MnSO3 (R-3): theory against experiment

Volume
- calculated, r2SCAN+U: 12.94 Å³/atom
- expt.: 12.82 Å³/atom (diffraction)